{"compound": "ScLiSe2", "space_group": "P-3m1", "method": "hybrid DFT (HSE06)", "volume per atom [A^3/atom]": 21}
{"compound": "stannite-type CdCu2SnTe4", "system": "under uniaxial strain of -1.6% in the [001] direction", "method": "hybrid DFT (HSE06)", "volume per atom [A^3/atom]": 30}
{"compound": "In2GaAlN4", "space_group": "P-42m", "system": "-1% biaxial strain in the (001) plane", "method": "DFT (r2SCAN)", "volume per atom [A^3/atom]": 13}
{"compound": "Ba2Mn4Pb3Ge (barium manganese lead germanide)", "space_group": "Amm2, orthorhombic", "method": "DFT (PBEsol)", "remark": "not the ground state", "volume per atom [A^3/atom]": 25}
{"compound": "Y2Cu2Te", "space_group": "P-6m2", "method": "PET-OMat-S (machine-learned potential)", "volume per atom [A^3/atom]": 23}
{"compound": "rock-salt CZr", "space_group": "Fm-3m, cubic", "system": "under uniaxial strain of -2% in the [111] direction", "method": "DFT (r2SCAN)", "volume per atom [A^3/atom]": 13, "lab value": "unstrained CZr (Fm-3m): volume = 12.98 Å³/atom (298 K, diffraction)"}
{"compound": "intermetallic AlMo4", "space_group": "I4/m, tetragonal", "method": "PET-MAD-S 1.6 (machine-learned potential)", "volume per atom [A^3/atom]": 15}
{"compound": "cubic Fe3O4", "system": "at 10 GPa", "method": "DFT (PBEsol)", "remark": "doubtful: the run may have ended in a false, metastable or unconverged electronic or spin state", "volume per atom [A^3/atom]": 9, "lab value": "Fe3O4 (Fd-3m) at ambient pressure: volume = 10.56 Å³/atom (diffraction)"}
{"compound": "Ta2Nb3", "space_group": "Fmmm", "method": "DFT (PBEsol)", "volume per atom [A^3/atom]": 18}
{"compound": "intermetallic Rh2CuPb", "space_group": "Fm-3m, cubic", "method": "SCAN", "volume per atom [A^3/atom]": 15}
{"compound": "ClHIK", "space_group": "Pm, monoclinic", "method": "PET-OMat-S (machine-learned potential)", "volume per atom [A^3/atom]": 39}
{"compound": "3R-MoS2", "space_group": "R3m, rhombohedral", "system": "under uniaxial strain of +3% in the [11-20] direction", "method": "DFT-LDA", "volume per atom [A^3/atom]": 17, "lab value": "unstrained MoS2 (R3m): volume = 17.73 Å³/atom (diffraction)"}
{"compound": "Rb2LiIrI6", "space_group": "P-3m1", "method": "optB88-vdW", "volume per atom [A^3/atom]": 38}
{"compound": "Ag2ZnTiS4 (silver zinc titanium sulfide)", "space_group": "I-4, tetragonal", "method": "hybrid DFT (HSE06)", "volume per atom [A^3/atom]": 22}
{"compound": "intermetallic Pt3Ni2Au", "space_group": "P4/mmm, tetragonal", "system": "at 7.5 GPa", "method": "hybrid DFT (HSE06)", "remark": "doubtful", "volume per atom [A^3/atom]": 14}
{"compound": "AlAs3Ga3Sb", "space_group": "P3m1, trigonal", "method": "optB88-vdW", "volume per atom [A^3/atom]": 26}